First-principles data

crystal; space group; system; method; remark; V/N [Å³/atom]; lab value
Mg2WO5; Cmcm; -; r2SCAN; -; 12; -
C2N2Se; Cmce; at 2 GPa; r2SCAN+D3(BJ); -; 18; C2N2Se (Pbca) at ambient pressure: volume 18.94 Å³/atom (200 K, diffraction)
calcium nickel nitride; P4/mmm, no. 123; under uniaxial strain of -1.6% in the [001] direction; MACE-MPA-0 (machine-learned potential); -; 15; unstrained CaNiN (P42/mmc): volume 14.98 Å³/atom (diffraction)
NbSi₂C₃; P3m1, no. 156; at 3 gigapascals; PBEsol; -; 11; -
Hf4Co2NiPt; Pm; -; r2SCAN; -; 16; -
C₂H₆Br₅SeTa; Cmc2₁, no. 36; -; r2SCAN+D3(BJ); -; 20; -
Ta3Zn; Pm-3n; -; PBEsol; -; 17; -
Mg2GdLi; I4/mmm; -; PBEsol; -; 24; -
spinel nickel germanate; -; at 2.5 gigapascals; WC; -; 10; -
C₆H₁₁NO₂; Pna2₁, no. 33; at 6 gigapascals; r2SCAN+D3(BJ); -; 7; -
Hg₃WN₄; I4̄2m, no. 121; -; MACE-MPA-0 (machine-learned potential); -; 17; -
Heusler NbCo₂Al; Fm3̄m, no. 225; -; r2SCAN; -; 13; -
LuClAt₂; R3m, no. 160; -; HSE06+D3; -; 36; -
MnCoPd2Ge8; I4mm; -; MACE-MPA-0 (machine-learned potential); not the ground state; 17; -
Ge₃Sn₃Si₂; Cm, no. 8; +1.5% biaxial strain parallel to (001); GFN1-xTB (tight binding); -; 27; -
Ni₅GaP; P4/mmm, no. 123; -; r2SCAN+SOC; -; 11; -